| formula | symmetry | system | expt. | functional | remark | result |
|---|---|---|---|---|---|---|
| intermetallic BaCuGa3 | I4mm, No. 107 | (100) facet, 4.4 Å thick | - | r2SCAN meta-GGA | - | work function Φ 3.28 eV |
| tantalum molybdenum carbide Ta4MoC4 | I4/m, No. 87 | - | - | DFT (PBEsol) | - | elastic stiffness coefficient c33 723.0 GPa; elastic stiffness coefficient c44 156.4 GPa; ν_VRH 0.227; longitudinal sound speed in the polycrystalline material 6.430 km s⁻¹; polycrystalline transverse sound velocity 3.824 km s⁻¹; ΘD (elastic) 555.1 K |
| ordered Cd0.625Hg0.375Se0.75Te0.25 | P1, No. 1 | Bi at the Te position (next to 2 Cd and 2 Hg), site fraction 1/4 | - | HSE06 hybrid DFT | - | computed gap between the highest occupied and lowest unoccupied levels 0.000 eV |
| bismuth telluride BiTe2 | C2/m, No. 12 | two-dimensional crystal, 2 layers thick | - | TM | - | ionization energy 4.57 eV |
| intermetallic FeGa3 | P42/mnm, No. 136 | Ni at the Ga position (3-fold site), site fraction 1/24 | - | r2SCAN meta-GGA | doubtful | net magnetic moment of the simulation cell (spin only) 5 μ_B; maximum local spin moment 1.806 μ_B |
| potassium sodium rhodium hydride K2NaRhH6 | P-3m1, No. 164 | Ba at the K position, site fraction 1/12 | - | DFT (PBEsol) | doubtful | net magnetic moment of the simulation cell (spin only) 0.331 μ_B; maximum local spin moment 0.022 μ_B |
| intermetallic La3PdIn11 | P4/mmm, No. 123 | - | - | DFT (PBEsol) | - | electronic density of states near the Fermi level (within about 0.4 eV) 0.479 states/eV per atom |
| ordered Sc3AsTe1.5Se0.5 | P-1, No. 2 | P at the Te position (site 1 of 2), site fraction 1/9 | - | r2SCAN meta-GGA | - | energy of substitution -0.76 eV |
| PuNiC2 | Amm2 | (010) surface, 6.8 Å film | - | HSE03 | - | net spin moment 1.38 μ_B/atom |
| intermetallic Co10CuNi | Cm, No. 8 | - | - | PBEsol+DMFT | - | computed band-gap energy 0.00 eV |
| intermetallic Mn3Co4Ga | I4/mmm, No. 139 | - | - | PBEsol+DMFT | - | largest paramagnetic-state d-shell local moment at long times 3.376 μ_B; maximum equal-time d-shell moment 3.570 μ_B |
| intermetallic FeCoRu2Ga4 | I4mm, No. 107 | - | - | MACE-MPA-0 (machine-learned potential) | - | cell volume per atom 13.3 Å³/atom |
| Ta2IrAl3 | P63/mmc | neutral Ir-on-Ta antisite, 36-atom cell | - | rev-vdW-DF2 | - | electronic density of states near the Fermi level (within about 0.4 eV) 0.496 states/eV per atom |
| intermetallic LaScPd6 | P4/mmm, No. 123 | neutral Sc-on-Pd antisite defect (next to 8 Pd and 4 Sc), 32-atom host supercell, chemical potentials taken from the elemental phases | - | optB86b-vdW | doubtful: it includes the strain energy of another functional's geometry | defect formation enthalpy ΔHf -0.88 eV |
| Ga3Al2N2As3 | Cm, No. 8 | Be at the Al position (next to 2 N), site fraction 1/8 | - | DFT (PBEsol) | - | unit cell dimension a 19.01 Å; b lattice parameter 3.563 Å; length of lattice vector c 5.174 Å; avg. dopant–NN distance (2 neighbors) 1.912 Å; volumetric strain based on volume per atom -1.531 % |
| barium calcium platinum boride Ba2CaPt7B2 | C2/m, No. 12 | neutral Pt self-interstitial, cell size N_atoms = 36 | - | HSE06 hybrid DFT | - | electronic density of states near the Fermi level (within about 0.4 eV) 0.205 states/eV per atom |
| Ni3In | I4/mmm | (100) surface, 5.7 Å film | - | DFT (PBEsol) | - | surface energy per unit area 1.92 J/m^2 |
| tantalum molybdenum nitride TaMoN | P4/nmm, No. 129 | Sb at the Ta position, site fraction 1/8 | - | r2SCAN meta-GGA | - | electronic density of states near the Fermi level (within about 0.4 eV) 0.266 states/eV per atom |
| intermetallic Zr6VGa2 | - | film with its surfaces parallel to the (10-10) planes, ~13 Å thick, indexed on the ordered crystal's axes, outermost Ga replaced by In | - | optPBE-vdW | - | electronic density of states near the Fermi level (within about 0.2 eV) 1.204 states/eV per atom |
| calcium copper phosphide CaCuP2 | - | film with its surfaces parallel to the (100) planes, ~10 Å thick, indexed on the ordered crystal's axes, outermost Ca replaced by Y | - | r2SCAN meta-GGA | - | work function Φ 4.36 eV |
| ordered Sn0.75Ge0.25S0.25Se1.75 | Cm, No. 8 | two-dimensional crystal, 1-layer | - | r2SCAN meta-GGA | - | directionally averaged hole effective mass (harmonic mean) 0.358 m_e |
| baddeleyite-type TaNO | - | Co at the Ta position, site fraction 1/8 | - | PBEsol+DMFT | - | largest paramagnetic-state d-shell local moment at long times 0.061 μ_B; maximum equal-time d-shell moment 1.436 μ_B |
| Nb3WCN3 | P3m1, No. 156 | O at the N position (site 1 of 3), site fraction 1/12 | - | HSE06 hybrid DFT | - | electronic density of states near the Fermi level (within about 0.4 eV) 0.064 states/eV per atom |
| WSTe | R3m, No. 160 | - | - | evGW0@r²SCAN | - | computed band-gap energy 0.79 eV |
| La2O3 | R-3c | - | La2O3 (Ia-3): volume 18.62 Å³/atom (diffraction) | HSE06 hybrid DFT | - | cell volume per atom 17.6 Å³/atom |
| intermetallic Sc3PdGa5 | P-62m, No. 189 | - | - | DFT (PBEsol) | - | E_f -0.78 eV per atom |
| cesium rubidium platinum carbide CsRbPtC2 | P3m1, No. 156 | (11-20) facet, 5.5 Å thick | - | r2SCAN meta-GGA | - | E_vac − E_CBM 0.34 eV |
| GaAlPSb | P2/m | neutral Ga-on-P antisite, 32-atom cell, from the pure elements | - | optB88-vdW | doubtful: it includes the strain energy of another functional's geometry | defect formation enthalpy ΔHf 0.76 eV |
| scandium platinum telluride Sc6PtTe2 | P-62m, No. 189 | (10-10) facet, 13.4 Å thick | - | HSE12 | doubtful: it includes the strain energy of another functional's geometry | surface energy per unit area 0.81 J/m^2 |
| molybdenum gallium selenide Mo3GaSe3 | P63/m, No. 176 | Zn at the Ga position, site fraction 1/4 | - | vdW-DF3-opt2 | doubtful: it includes the strain energy of another functional's geometry | energy of substitution 0.46 eV |
| SrZnOTe | P63mc, No. 186 | (11-20) facet, 10.4 Å thick | - | r²SCAN+D4 | - | ionization energy 4.79 eV |
| iridium silicide Ir2Si | Fm-3m, No. 225 | As at the Si position, site fraction 1/8 | - | r2SCAN meta-GGA | - | electronic density of states near the Fermi level (within about 0.4 eV) 0.720 states/eV per atom |